DFT results

Q: What does DFT (r2SCAN) give for L21 InAg2Ho?
A: The K_0 is 89 GPa.

Q: What does r²SCAN+rVV10 give for orpiment (As2S3)?
A: The K_0 is 21 GPa.
Experiment gives it a bulk modulus of 13.3 GPa (monoclinic alpha (orpiment), 300 K, high-pressure powder XRD).

Task: estimate the r²SCAN+rVV10 result for Hg3Te2Se (space group #44).
Answer: K_0 46 GPa

Task: estimate the r²SCAN+rVV10 result for Bi2La4AsN2 (space group #12).
Answer: K_0 38 GPa

Task: estimate the r²SCAN+rVV10 result for CrPdTe4 (space group #10).
Answer: K_0 46 GPa

Task: estimate the DFT (r2SCAN) result for V4AuC2As (space group P-6m2).
Answer: K_0 206 GPa

Task: estimate the DFT (r2SCAN) result for Zn5Pt6Hf (space group #65).
Answer: K_0 196 GPa

Task: estimate the r²SCAN+rVV10 result for Ba3Ta2S7 (space group I4/mmm).
Answer: K_0 81 GPa

Q: What does r²SCAN+rVV10 give for C14H8N6Ni2 (space group #15)?
A: The K_0 is 25 GPa.

Task: estimate the DFT (r2SCAN) result for Au3Pt3Mg2 (space group #47).
Answer: K_0 166 GPa

Q: What does DFT (r2SCAN) give for In4Au (space group #68)?
A: The K_0 is 52 GPa.

Task: estimate the DFT (r2SCAN) result for Mg3ScLa12 (space group #123).
Answer: K_0 28 GPa

Q: What does DFT (r2SCAN) give for diamond-cubic Ge (space group Fd-3m)?
A: The K_0 is 72 GPa.
When it is measured, the bulk modulus is 77.8 GPa.

Task: estimate the DFT (r2SCAN) result for ZnBa3Si2 (space group #14).
Answer: K_0 26 GPa

Task: estimate the DFT (r2SCAN) result for BiInMg14 (space group #187).
Answer: K_0 42 GPa

Q: What does r²SCAN+U give for LaNiO2 (space group P4/mmm)?
A: The K_0 is 155 GPa.

Task: estimate the DFT (r2SCAN) result for Ga2PtIrSr (space group #129).
Answer: K_0 113 GPa

Task: estimate the DFT (r2SCAN) result for Ir2CrMo (space group #25).
Answer: K_0 281 GPa

Task: estimate the DFT (r2SCAN) result for Ga4Pt3CoY2 (space group #115).
Answer: K_0 127 GPa

Q: What does DFT (r2SCAN) give for Al4CoCa2Ge2 (space group #139)?
A: The K_0 is 75 GPa.

Q: What does DFT (r2SCAN) give for Zn11Dy3 (space group #71)?
A: The K_0 is 86 GPa.

Task: estimate the DFT (r2SCAN) result for 312 MAX phase SnZr3C2.
Answer: K_0 158 GPa

Q: What does DFT (r2SCAN) give for SnAu3Y4 (space group #25)?
A: The K_0 is 81 GPa.

Task: estimate the DFT (r2SCAN) result for Co3YC (space group #221).
Answer: K_0 156 GPa